First-principles data

formula	space group	case	functional	remark	result	lab value
Cu2InGaO4	Pmma	neutral Ga vacancy, 32-atom cell	GGA-PBE	-	average outward movement of the atoms coordinating the defect site 0.229 angstrom; maximum host-atom displacement 0.243 angstrom	-
SnPtS2Se2	C2/m	-	PBE+D3(BJ)	-	mean layer spacing 5.737 angstrom	-
MgZnO2	Cm	-	HSE06@PBE	-	theoretical min. direct gap 3.842 eV	MgZnO2 (alloy, P63mc): band gap = 4.5 eV (film)
trigonal Se	P3121	point defect Sb_Se, 1 out of 27	PBE+D3(BJ)	doubtful: it includes the strain energy of another functional's geometry	substitution energy -0.49 eV	-
B2 NiMn (110)	Pm-3m	12.2 Å thick	WC	-	density of states N(E) averaged over approximately E_F ± 0.2 eV 0.607 states/eV per atom; spin polarization ratio near the Fermi energy -33.36 %; largest local spin magnetic moment μ_spin 3.761 μ_B	-
PbNbO3	Pm-3m	-	HSE	-	theoretical band gap E_g 0.00 eV	-
Ag3Sn (100)	Pmmn	7.1 Å thick	r²SCAN+D3(BJ)	-	density of states N(E) averaged over approximately E_F ± 0.2 eV 0.273 states/eV per atom	-
CdPb2Cl6	P-31m	-	LDA	-	Debye temperature (elastic) 163.5 K	-
ilmenite-type LiNbO3 (0001)	R-3	9.2 Å thick	vdW-DF	-	valence band maximum below the vacuum level 6.80 eV	-
InGaAsSb	P3m1	-	PET-OMat-S (machine-learned potential)	-	atomic volume 29.9 Å³ per atom	-
NiAs-type MgTe	P63/mmc	-	HSEsol	-	theoretical min. direct gap 2.433 eV	MgTe (zincblende, F-43m): band gap = 3.4 eV (direct, low temperature)
InSe	R3m	-	PBE+D3	-	theoretical min. direct gap 0.307 eV	smallest direct gap = 1.35 eV (rhombohedral)